Simulation summary

| Formula | Symmetry | Case | lab value | Functional | Remark | Result |
|---|---|---|---|---|---|---|
| Sn3As2S6(10-11) slab | P-3, trigonal | slab thickness = 13.2 Å | - | hybrid DFT (HSE06) | - | calculated bandgap energy 1.75 eV |
| InCuAg2S4(100) slab | I-4, tetragonal | slab thickness = 11.2 Å | - | DFT (r2SCAN) | - | surface energy per unit area 0.40 J m-2 |
| Fe2CrV(110) slab | F-43m, cubic | slab thickness = 6.0 Å | - | DFT (PBEsol) | doubtful | electronic density of states near the Fermi level (within about 0.2 eV) 1.041 states/eV per atom; spin polarization P close to the Fermi level 0.62 %; max. atomic spin moment ms 1.996 Bohr magnetons |
| Nb2Si | I4/mcm | (101) surface, 9.8 Å film | - | DFT (r2SCAN) | - | surface energy per unit area 2.50 J m-2 |
| Zn2MgO3 | Amm2, orthorhombic | Sn substitutional on Zn (Sn_Zn) (site 3 of 4), 1 out of 8 | - | optB88-vdW | doubtful: it includes the strain energy of another functional's geometry | substitution energy 2.36 eV |
| wurtzite InP | P63mc, hexagonal | Sb substitutional on In (Sb_In), 1 out of 24 | - | RS-DDH | - | calculated energy of the lowest unoccupied state relative to the highest occupied state 0.733 eV |
| AlMo(001) slab | Fd-3m, cubic | slab thickness = 7.7 Å | - | r2SCAN+SOC | - | WF 4.07 eV |
| Ca2IrCuN | P4/mmm | Sn substituting for Ir, 1 in 6 | - | DFT (PBEsol) | - | substitution energy 1.80 eV |
| MgZr2Pt2 | P4/mbm | neutral Zr vacancy, 30-atom cell | - | OFR2 | - | electronic density of states near the Fermi level (within about 0.4 eV) 0.717 states/eV per atom |
| FePt4Pd | P4/mmm | - | - | hybrid DFT (HSE06) | - | electronic density of states near the Fermi level (within about 0.2 eV) 0.550 states/eV per atom; spin polarization P close to the Fermi level -45.29 %; max. atomic spin moment ms 3.552 Bohr magnetons |
| VMo2O6(001) slab | P42/mnm, tetragonal | slab thickness = 8.3 Å | - | DFT (PBEsol) | - | surface energy per unit area 1.46 J m-2 |
| ordered Ga0.75Al0.25N | Pmm2, orthorhombic | - | Ga0.75Al0.25N (alloy, P63mc): band gap 3.95 eV (film, 106 nm, 300 K, spectroscopic ellipsometry) | r2SCAN+rVV10 | - | calculated largest gap near EF 2.723 eV; calculated energy of the lowest unoccupied state relative to the highest occupied state 2.723 eV |
| TaCuLi2Te4 | P-42m, tetragonal | - | - | hybrid DFT (HSE06) | doubtful | conduction-band effective mass 0.87 m_e |
| delta-Cr | - | substitutional Hf (Hf_Cr) (14-fold site), 1 out of 32 | - | PET-OMAD-S (machine-learned potential) | - | substitution energy 1.39 eV |
| ordered Mg0.2Cd0.8S0.6Te0.4 | I-4m2, tetragonal | neutral Cd-site vacancy (V_Cd) (next to 4 S), calculated in a cell of 30 atoms | - | DFT (r2SCAN) | - | mean radial displacement of the defect's first coordination shell (positive outward) -0.006 Å; largest displacement of a host atom 0.222 Å |
| Sc3SiN | - | (100) slab, around 9 Å in thickness, indices relative to the ordered structure's axes, outermost Sc exchanged for Lu | - | hybrid DFT (HSE06) | - | WF 2.76 eV |
| Pd2Nb3 | I4/mmm, tetragonal | neutral Pd-site vacancy (V_Pd), calculated in a cell of 25 atoms | - | r2SCAN+D3(BJ)-ATM | - | electronic density of states near the Fermi level (within about 0.4 eV) 0.757 states/eV per atom |
| Zn2CdO3 | Cmc21 | - | - | CHGNet 0.3.0 (machine-learned potential) | - | Debye temperature from elastic constants 303.2 K |
| Ti2WRu | P4/mmm | (110) surface, 6.5 Å film | - | MS0 | doubtful: it includes the strain energy of another functional's geometry | surface energy per unit area 2.96 J m-2 |
| ZrGeO4 | I41/a | Re substituting for Ge, 1 in 8 | - | PBE0 | - | calculated largest gap near EF 2.674 eV; calculated energy of the lowest unoccupied state relative to the highest occupied state 2.500 eV; total spin magnetic moment of the cell 1 Bohr magnetons; max. atomic spin moment ms 0.527 Bohr magnetons |
| CoCrP(001) slab | Pnma, orthorhombic | slab thickness = 6.6 Å | - | vdW-DF-C09 | doubtful: it includes the strain energy of another functional's geometry | surface energy per unit area 2.88 J m-2 |
| Zn2Mg5Sr | Immm, orthorhombic | neutral Zn-site vacancy (V_Zn), calculated in a cell of 24 atoms | - | SCAN+rVV10 | - | electronic density of states near the Fermi level (within about 0.4 eV) 0.469 states/eV per atom |
| Hf2PdSi2 | Immm | As substituting for Si, 1 in 16 | - | BEEF-vdW | - | electronic density of states near the Fermi level (within about 0.4 eV) 0.533 states/eV per atom |
| SnY2C(11-20) slab | P63/mmc, hexagonal | slab thickness = 3.6 Å | - | DFT (PBEsol) | doubtful | electronic density of states near the Fermi level (within about 0.2 eV) 0.164 states/eV per atom |
| Mo4Ni3 | P6/mmm | - | - | DFT (r2SCAN) | - | lattice parameter a 4.732 Å; c 4.790 Å |
| MnSc2MgO6(11-20) slab | R-3, rhombohedral | slab thickness = 10.5 Å | - | r2SCAN+rVV10 | - | max. atomic spin moment ms 2.612 Bohr magnetons |
| NiTiGe | P31m, trigonal | neutral Ge-site vacancy (V_Ge) (next to 3 Ni and 6 Ti), 27-atom supercell, referenced to the pure elements | - | DFT (PBEsol) | - | formation energy 3.64 eV |
| CrVO4-type AlPO4 | - | neutral Al-site vacancy (V_Al), calculated in a cell of 48 atoms | undoped AlPO4 (phase not stated): optical gap 8.1 eV | hybrid DFT (HSE06) | - | calculated largest gap near EF 5.233 eV; calculated energy of the lowest unoccupied state relative to the highest occupied state 0.000 eV; total spin magnetic moment of the cell 1 Bohr magnetons; max. atomic spin moment ms 0.621 Bohr magnetons |
| ZnCo2Ge(110) slab | P4/mmm, tetragonal | slab thickness = 6.0 Å | - | optB86b-vdW | - | electronic density of states near the Fermi level (within about 0.2 eV) 0.990 states/eV per atom |
| NbRh2Al3 | P4/mmm | (110) surface, 4.2 Å film | - | r2SCAN+SOC | - | surface energy per unit area 1.94 J m-2 |
| ordered Hf0.5Zr0.5SnS4 | C2/m, monoclinic | - | - | DFT (PBEsol) | doubtful: the result may have an error that comes from the set-up or the analysis | conduction-band effective mass 0.28 m_e |
| Al2InGa3PAs5 | R3 | - | - | DFT (LDA) | - | conduction-band effective mass 0.05 m_e |